First-principles data

compound, space group, case, method, calculated energy band gap [eV], experiment
trigonal GaAl2P3, No. 157, -, PBEsol+D3, 1.59, -
In3GaAl2P6, P3m1, -, optB88-vdW, 0.83, -
trigonal ZrTiMoN3, No. 149, -, r2SCAN, 0.00, -
rhombohedral Sc2OS, No. 166, -, HSE06, 0.00, -
Rh2In3, P-3m1, -2.4% uniaxial strain along [0001], SCAN+rVV10, 0.00, -
Al2SiTe, I-42d, -, MS2, 1.34, -
orthorhombic Ga3AlPAs3, No. 25, +0.75% [010] uniaxial strain, PBEsol+D3, 1.00, -
triclinic CuC2N2S2, No. 2, -, GW (G0W0 from r2SCAN), 2.07, "band gap = 1.3 eV (triclinic chain structure, powder, diffuse reflectance)"
MoCo, P4/mmm, -, TPSS, 0.00, -
tetragonal Hf2Ti2O, No. 123, "uniaxial ε_[110] = +2%, ε_⊥ = 0", HSE06, 0.00, -
tetragonal Na3Au2Br, No. 123, -, HSE12, 0.00, -
bcc W, -, -, rev-vdW-DF2, 0.00, "band gap = 0 eV (a metal, no gap)"